Simulation summary

Y2Ge2O7 in C2/m by MACE-MPA-0 (machine-learned potential) -> volume 14.5 Å³/atom; vs experiment: Y2Ge2O7 (P43212): volume 13.01 Å³/atom (295 K, diffraction)